Computed values

According to HSE06, CsCrS2O8 (P-3, no. 147) has a magnetic moment per atom of 0.2 μB per atom. Experiment gives it a saturation moment per atom of 0.25 μB (powder, 1.8 K, magnetisation against field).
At the HSE06 level, BaBiS3 (Pm-3m, no. 221) shows a cell volume per atom of 28 Å^3/atom.
According to r2SCAN+rVV10, NbCuAl (Imma) has a density of states within about 0.2 eV of the Fermi energy of 0.478 states/eV per atom.
According to MS1, Cr2GaC MAX phase (P63/mmc) has a density of states within about 0.2 eV of the Fermi energy of 0.589 states/eV per atom.
According to rMS-RPBEl, La4Ge2SSe (Imma) (Imma order with 62% unlike pairs) (remark: doubtful) has a density of states within about 0.4 eV of the Fermi energy of 0.354 states/eV per atom.
According to HSE06, rhombohedral Al4C3 ([1-100]–[11-20] shear strain: +2.4%) has a mean nearest-neighbour (NN) spacing of 1.955 Å, a shortest Al–neighbor distance in the first coordination shell of 1.913 Å and a d_max from Al to its first coordination shell of 2.192 Å.
At the PET-MAD-S 1.6 (machine-learned potential) level, Pb2AgCuS2F2 (P-4m2) shows a frequency of the lowest Γ-point optical mode (negative values denote imaginary frequencies) of -96.42 1/cm.
According to BLYP, B13C2 (R-3m) has a formation enthalpy of -0.1 eV per atom.
According to PBEsol, LiMoPO (Pmma, no. 51) ((100)-plane biaxial strain: -2.4%) has a cell volume per atom of 14 Å^3/atom.
According to r2SCAN, LaScAl2O6 (P4/mmm, no. 123) (at 6 GPa) has an a-axis lattice constant of 3.670 Å, a unit-cell parameter c of 7.327 Å, a density of 5.617 g cm⁻³, a mean nearest-neighbour (NN) spacing of 1.967 Å, a shortest O–neighbor distance in the first coordination shell of 1.770 Å and a d_max from O to its first coordination shell of 1.893 Å.
At the r2SCAN+D3(BJ) level, C6H7FO3 (P1, no. 1) (at 1 GPa) shows a conduction-band effective mass of 2.25 mₑ.
According to PBEsol, BaSr2Ca3 (P4/mmm) (+1% biaxial strain in the (100) plane) has a density of states within about 0.2 eV of the Fermi energy of 1.461 states/eV per atom, a strain energy per atom of 0.159 meV per atom and an average in-plane stress (σ_xx + σ_yy)/2 (tensile > 0) of 0.045 GPa.
At the mBJ level, m-HfO2 ((001)-plane biaxial strain: -2.25%) (remark: doubtful) shows a harmonic mean of the directional hole effective masses of 3.073 mₑ.
According to r2SCAN, Ba2RuCoO6 (C2/m, no. 12) (same cell size and shape as Sr2RuCoO6) (remark: doubtful) has an optical reflectivity at a wavelength of 589 nm of 27.50 %, a n at 589 nm of 2.513, an extinction coefficient k at 589 nm of 1.235, a n at 193 nm of 1.545 and an extinction coefficient k at 193 nm of 1.008.
At the PBEsol level, NbAu2Co (P4/mmm, no. 123) (same cell size and shape as NbIr2Co) shows a magnetic moment per atom of 0.0 μB per atom.
At the PBEsol level, La2Pt5Si2 (P4/mmm, no. 123) shows an a-axis lattice constant of 4.285 Å, a unit-cell parameter c of 8.890 Å, a density of 13.32 g cm⁻³ and a mean nearest-neighbour (NN) spacing of 2.630 Å.
According to HSE06+D3(BJ), KSbI4 (C2/m, no. 12) (remark: doubtful) has a conduction-band effective mass of 0.59 mₑ.
According to RPA@r2SCAN, MgAl2GeO6 (P-3m1, no. 164) has a formation enthalpy of -2.7 eV per atom.
According to HSE12, β-Ta2N (-1.2% strain applied along the [1-100] axis) has a cell volume per atom of 13 Å^3/atom.
According to SCAN+rVV10, NaBaAgGeS4 (I-4, no. 82) has a cell volume per atom of 24 Å^3/atom.
At the PBEsol+DMFT level, Li3NbS2Se2 (Cmm2, no. 35) ((100)-plane biaxial strain: -0.8%) shows a largest screened d-shell local moment in the paramagnetic phase of 0.055 Bohr magnetons and a largest equal-time local magnetic moment of any d shell of 1.662 Bohr magnetons.
According to RPA@r2SCAN, K2TaAlO6 (P4/mmm, no. 123) (ordered, space group P4/mmm, 67% unlike pairs) has a relative energy vs. Fm-3m ordering of 11.30 meV per atom.
At the PET-OMat-S+D3(BJ) (machine-learned potential) level, C14H8S6 (P21/c) (at 1 GPa) (remark: without LO-TO splitting) shows a highest Γ-point phonon frequency of 3193 1/cm.
At the MS0 level, anatase (TiO2) (ε = -1.5% along [100], all other strain components zero) shows an onset energy of strong light absorption (abs. coeff. 10/μm) of 3.555 eV, an optical reflectivity at a wavelength of 589 nm of 19.32 %, a n at 589 nm of 2.568, an extinction coefficient k at 589 nm of 0.000, a n at 193 nm of 1.897 and an extinction coefficient k at 193 nm of 1.100. In experiments on unstrained TiO2 (anatase, I41/amd), the refractive index is 2.6 (at 589 nm, natural mineral).